First-principles data

According to DFT (LDA), monoclinic LuTbBr₃ in C2/m (compare: mixture) (remark: 4f levels left out) has a volume in LDA of 26.57 Å³ per atom and a formation energy in LDA of -1.484 eV per atom.
At the DFT (LDA) level, triclinic TcTe₇S₄O₂₇F in P1 (compare: mixture) shows a volume in LDA of 13.48 Å³ per atom, a formation energy in LDA of -1.433 eV per atom and a largest moment on an atom in LDA of 2.00 μB.
At the DFT (LDA) level, Y3Ni8Ge8 in I4/mmm (compare: mixture) shows a volume in LDA of 14.51 Å³ per atom and a formation energy in LDA of -0.646 eV per atom.
According to DFT (LDA), orthorhombic Nb₂CsO₄ in Pmm2 (compare: mixture) has a volume in LDA of 15.33 Å³ per atom, a formation energy in LDA of -2.717 eV per atom and a largest moment on an atom in LDA of 0.00 μB.
As measured, BaAu5 (P6/mmm) has a volume of 21.23 Å³/atom (diffraction). At the DFT (LDA) level, BaAu5 in P6/mmm (compare: mixture) shows a volume in LDA of 20.74 Å³ per atom and a formation energy in LDA of -0.452 eV per atom.
Experimentally, Hf5Si3 (P63/mcm) has a formation enthalpy of -559 kJ/mol (298 K). At the DFT (LDA) level, hexagonal Hf₅Si₃ in P6₃/mcm (compare: mixture) shows a volume in LDA of 17.56 Å³ per atom and a formation energy in LDA of -0.804 eV per atom.
According to DFT (LDA), tetragonal HgPbK₂S₄ in I4̄2m (compare: mixture) has a volume in LDA of 23.90 Å³ per atom and a formation energy in LDA of -0.637 eV per atom.
At the DFT (LDA) level, Nd3Ru4Ge13 in Pm-3n (compare: mixture) (remark: 4f levels left out) shows a volume in LDA of 17.94 Å³ per atom and a formation energy in LDA of -0.475 eV per atom.
At the DFT (LDA) level, tetragonal HfAg₂Tl₂Te₄ in P4₂/mcm (compare: mixture) shows a volume in LDA of 29.89 Å³ per atom and a formation energy in LDA of -0.317 eV per atom.
In the lab, OsSi (P213) shows a volume of 13.22 Å³/atom (diffraction) and a formation enthalpy of -65.2 kJ/mol (298 K). According to DFT (LDA), B20 osmium monosilicide (compare: mixture) has a volume in LDA of 13.15 Å³ per atom and a formation energy in LDA of -0.400 eV per atom.
According to DFT (LDA), Ru5Si in P-62m (compare: mixture) has a volume in LDA of 12.94 Å³ per atom and a formation energy in LDA of -0.040 eV per atom.
According to DFT (LDA), Lu15MgTi7SbO40 in P1 (compare: mixture) has a volume in LDA of 13.33 Å³ per atom and a formation energy in LDA of -3.548 eV per atom.
At the DFT (LDA) level, orthorhombic RuMo₃TaTi₂ in Pnma (compare: mixture) shows a volume in LDA of 14.93 Å³ per atom and a formation energy in LDA of -0.323 eV per atom.
When HfN (Fm-3m) is measured, the volume is 11.53 Å³/atom (diffraction) and the formation enthalpy is -369.3 kJ/mol (298 K). According to DFT (LDA), delta-hafnium nitride (compare: structure) has a volume in LDA of 11.15 Å³ per atom and a formation energy in LDA of -2.106 eV per atom.
According to DFT (LDA), tetragonal Cr₁₅BiLaSr₁₅O₆₄ in P4̄ (compare: mixture) has a volume in LDA of 13.14 Å³ per atom and a formation energy in LDA of -2.631 eV per atom.